Simulation summary

According to GW (G₀W₀@PBE), ordered Sn₀.₅Si₀.₅O₂ in F4̄3m has a computed smallest direct gap of 5.693 eV.

At the HSE06 hybrid DFT level, In₅BN₆ in Cm shows a computed smallest direct gap of 0.732 eV.

At the r2SCAN meta-GGA level, C₅Si in P3m1 (-1.5% biaxial strain in the (0001) plane) shows a computed smallest direct gap of 3.494 eV.

At the HSE06@PBE level, TlSe-type TlInS2 in I4/mcm shows a computed smallest direct gap of 1.422 eV. As measured, TlInS2 (monoclinic layered, C2/c) has a smallest direct gap of 2.28 eV (300 K, optical measurements).

At the rVV10 level, InF (indium monofluoride) in Fm3̄m shows a computed smallest direct gap of 0.958 eV.

At the HSE06@PBE level, ordered In₁.₅Al₀.₅O₃ in R3 (-0.8% biaxial strain in the (0001) plane) shows a computed smallest direct gap of 3.217 eV.

According to HSE06 hybrid DFT, Al₂InF₉ in P4/mmm (at 1.5 GPa) has a computed smallest direct gap of 7.810 eV.

At the r²SCAN+rVV10 level, GeHfO3 in Amm2 (at 9 GPa) shows a computed smallest direct gap of 3.287 eV.

According to HSE06@PBE, ordered SnSe₁.₂₅S₀.₇₅ in Cm (+4.5% uniaxial strain along [001]) has a computed smallest direct gap of 1.457 eV.

According to HSE06@PBE, InGaAl2O6 in R3 has a computed smallest direct gap of 4.747 eV.

At the HSE06 hybrid DFT level, ordered Ge₀.₇₅Si₀.₂₅ in R3m (-3% biaxial strain in the (10-10) plane, other dimensions held) shows a computed smallest direct gap of 0.912 eV.

According to rSCAN, cubic CsPbBr3 in Pm-3m (-2.4% uniaxial strain along [110]) has a computed smallest direct gap of 2.068 eV.

According to r²SCANh, InGaAsSb in Pmm2 (+6.75% shear strain between [100] and [010]) has a computed smallest direct gap of 0.405 eV.

At the PBE0@PBE level, Cd₆S₃Se₂Te in P31m (-3% uniaxial strain along [1-100]) shows a computed smallest direct gap of 1.886 eV.

At the HSE06 hybrid DFT level, ZrO2 in P42/nmc (+3.6% uniaxial strain along [110]) shows a computed smallest direct gap of 5.481 eV. In experiments on ZrO2 (tetragonal, P42/nmc), the smallest direct gap is 5.87 eV (film, nanostructure, 5 nm layers in Al2O3 nanolaminate, Al2O3 absorption subtracted, optical transmission and reflection).

According to DFT (PBEsol), Al₃GaIn₂N₆ in Cm (-3.6% biaxial strain in the (001) plane) has a computed smallest direct gap of 1.515 eV.

According to GW (G₀W₀@PBE), HfSiC₂ in R3m has a computed smallest direct gap of 1.682 eV.

At the DFT (PBEsol) level, In2AgF3 in P-3m1 shows a computed smallest direct gap of 1.095 eV.

According to PBE0@PBE, SnZrS₂Se₂ in C2 (+3% uniaxial strain along [010]) has a computed smallest direct gap of 2.702 eV.

At the HSE06@PBE level, antifluorite lithium oxide shows a computed smallest direct gap of 7.166 eV.

At the HSE06@PBE level, Ga₅InP₃As₃ in Pm (-4.5% uniaxial strain along [100]) shows a computed smallest direct gap of 1.457 eV.

According to PBE+D3(BJ), Bi₂Sb₂S₃Te₃ in Cm (-2% biaxial strain in the (010) plane) has a computed smallest direct gap of 0.310 eV.

According to revPBE+D3(BJ), ordered Ge₀.₅Si₀.₅O₂ in Cmmm (+1% uniaxial strain along [100]) has a computed smallest direct gap of 2.710 eV.

According to GW (G₀W₀@PBE), ordered In₀.₅Ga₀.₅N in P3m1 (+1.5% biaxial strain in the (0001) plane, other dimensions held) has a computed smallest direct gap of 0.992 eV. In experiments on In0.5Ga0.5N (alloy, wurtzite, P63mc), the band gap is 1.75 eV (film, 295 K, optical absorption).

According to GW (G₀W₀@PBEsol), NbF₅ (niobium pentafluoride) in I4/m (on the lattice of BiF5) has a computed smallest direct gap of 8.299 eV.

According to HSE06 hybrid DFT, Hf₂ScKO₆ in Amm2 has a computed smallest direct gap of 5.557 eV.

At the PBE0 level, GeSi₂O₆ in C2 (+0.8% uniaxial strain along [001]) shows a computed smallest direct gap of 7.403 eV.

At the GW (G₀W₀@PBE) level, half-Heusler SnPdZr shows a computed smallest direct gap of 1.573 eV.

According to HSE06+D3(BJ), rhombohedral lanthanum aluminate in R3̄c has a computed smallest direct gap of 5.610 eV. Experimentally, it has a band gap of 5.6 eV (perovskite).

At the HSE06@PBE level, Sn₂MgSr₂BaO₈ in P3̄m1 shows a computed smallest direct gap of 3.812 eV.

At the HSE06 hybrid DFT level, O3-NaCoO2 in R-3m (+1% uniaxial strain along [1-100]) shows a computed smallest direct gap of 4.241 eV.

At the PBE0@PBE level, SnS₂ (tin disulfide) in Fd3̄m (-1.6% uniaxial strain along [111]) shows a computed smallest direct gap of 2.737 eV. As measured, unstrained SnS2 (P-3m1) has a smallest direct gap of 2.88 eV (optical measurement).